Calculations on K4BePAs in R3m with PET-MAD-S 1.6 (machine-learned potential) yield a volume per atom of 32.9 Å^3/atom.
With r2SCAN+D3(BJ), we obtain for Zr4Se5S3 in Cm, #8 a ρ_calc of 4.852 g/cm^3, a mean nearest-neighbour distance of 2.595 Å, a lattice parameter a of 12.61 Å, a b of 7.283 Å, a unit-cell parameter c of 7.658 Å and a ∠(a, c) of the conventional cell of 123.6 degrees.
Calculations on Ga6AlP3As4 in R3m, #160 with PBEsol yield a volume per atom of 21.6 Å^3/atom.
Calculations on Sn2HfTiO6 in Fm-3m, #225 with PBE yield a direction-averaged hole mass m_h (harmonic mean) of 0.384 m0.
With HSE06@PBE, we obtain for RuAl3 in P42/mnm (on the lattice of RuIn3) a theoretical minimum direct energy gap of 1.174 eV.
Calculations on AgSbAsI in Pmc21, #26 with PBEsol yield a volume per atom of 27.1 Å^3/atom.
With LDA, we obtain for a freestanding sheet of Pb2SeTe a CBM depth below vacuum of 3.89 eV.
With PBEsol, we obtain for ZrPtSiP in P4/nmm, #129 a volume per atom of 15.9 Å^3/atom.
Calculations on a freestanding sheet of ZrTiSn2Se8 with LAK yield a theoretical minimum direct energy gap of 0.947 eV.
With PBEsol, we obtain for TiSiO4 in Cmmm an electron effective mass m* of 0.83 m0.
Calculations on orthorhombic GeS in Pnma (+3% biaxial strain in the (100) plane) with PBE0 yield a theoretical minimum direct energy gap of 2.902 eV. Experimentally, unstrained GeS (Pnma) has a smallest direct gap of 1.6 eV (single crystal, room-temperature absorption).
With r²SCAN, we obtain for In2AlPSb2 in I-4m2, #119 an electron effective mass m* of 0.07 m0.
With PBEsol, we obtain for Ru4N3 in I4/mmm, #139 (at the lattice parameters of Nb4N3) an electronic DOS in a window of about ±0.2 eV centered on the Fermi energy of 1.349 states/eV per atom, a degree of spin polarisation around E_F of -8.35 % and a largest local spin magnetic moment μ_spin of 0.288 Bohr magnetons.
Calculations on Al in Fm-3m with PBEsol+SOC yield an electronic DOS in a window of about ±0.2 eV centered on the Fermi energy of 0.390 states/eV per atom and an average Fermi velocity of 14.85 10⁵ m/s.
Calculations on tin(IV) nitride in P31c, #159 with SevenNet-l3i5 (machine-learned potential) yield a volume per atom of 17.5 Å^3/atom.
Calculations on HfTi4CN4 in Imm2 with LDA yield a theoretical bandgap energy of 0.00 eV.
Calculations on LaYN2 in C2/m, #12 (+2.25% shear deformation between [010] and [001]) with PBEsol (remark: doubtful: the gap is so narrow that the bands may be crossed or inverted) yield a theoretical bandgap energy of 0.07 eV.
Calculations on KBa4Sb3O in I4/mcm, #140 with MACE-MPA-0+D3(BJ) (machine-learned potential) yield a volume per atom of 34.6 Å^3/atom.
Calculations on Sc2PBr in P4/mmm, #123 (at 12 GPa) with RPBE yield an electronic DOS in a window of about ±0.2 eV centered on the Fermi energy of 1.123 states/eV per atom and an average Fermi velocity of 2.788 10⁵ m/s.
With SevenNet-l3i5 (machine-learned potential), we obtain for TiFe in Pm-3m, #221 a volume per atom of 12.9 Å^3/atom. When it is measured, the volume is 13.18 Å³/atom (diffraction).
With PBEsol, we obtain for body-centered tetragonal zinc(II) oxide a volume per atom of 12.3 Å^3/atom. Experimentally, ZnO (P63mc) has a volume of 11.90 Å³/atom (293 K, diffraction).
Calculations on rubidium telluride in P63/mmc, #194 (at 6 GPa) with GW (G₀W₀@PBEsol) yield a theoretical minimum direct energy gap of 3.538 eV.
Calculations on LiBeBi in P4/nmm, #129 with PET-OMat-S (machine-learned potential) (remark: without LO-TO splitting) yield a highest Γ-point phonon frequency of 437 cm-1.
With PBEsol, we obtain for KBe2BO3F2 in R32, #155 (at 10 GPa) a lattice parameter a of 4.411 Å, a unit-cell parameter c of 14.27 Å, a ρ_calc of 3.190 g/cm^3, a mean nearest-neighbour distance of 1.561 Å, a minimum first-shell distance around F of 1.497 Å and a first-shell F bond distance (max.) of 1.497 Å. Measurements on KBe2BO3F2 (R32) at ambient pressure find a = 4.427, c = 18.744 Å (diffraction) and a density of 2.4 g/cm³ (single crystal).
Calculations on Zr3S2Se4 in C2/m, #12 with HSE06 yield a theoretical minimum direct energy gap of 1.719 eV.
Calculations on GaAlPSb in Pmm2, #25 with PW91 (remark: doubtful: the gap is so narrow that the bands may be inverted) yield a direction-averaged hole mass m_h (harmonic mean) of 0.158 m0.
With MS2, we obtain for beta-manganese monoboride an electronic DOS in a window of about ±0.2 eV centered on the Fermi energy of 0.382 states/eV per atom, a degree of spin polarisation around E_F of 23.22 % and a largest local spin magnetic moment μ_spin of 1.982 Bohr magnetons.
Calculations on Mo2Pt4NiSi5 in Pm, #6 (ε_[001] = +1%, uniaxial) with PET-OMat-S (machine-learned potential) yield a volume per atom of 14.9 Å^3/atom.
With PBE+D3(BJ), we obtain for W4SSe7 in P3m1, #156 (ε_[1-100] = +2.4%, uniaxial) a volume per atom of 19.9 Å^3/atom.
Calculations on KNaVNbO6 in Pmmm, #47 with SevenNet-l3i5 (machine-learned potential) yield a Hill-averaged shear modulus G_H of 90.99 GPa and a Young's modulus (Voigt–Reuss–Hill average) of 232.7 GPa.
With MACE-MPA-0 (machine-learned potential), we obtain for HfNb4N5 in I4/mmm an elastic stiffness c44 of 60.46 GPa.
With PBEsol, we obtain for corundum vanadium trioxide in R-3c, #167 (remark: doubtful) an electronic DOS in a window of about ±0.2 eV centered on the Fermi energy of 0.303 states/eV per atom and a degree of spin polarisation around E_F of 19.74 %.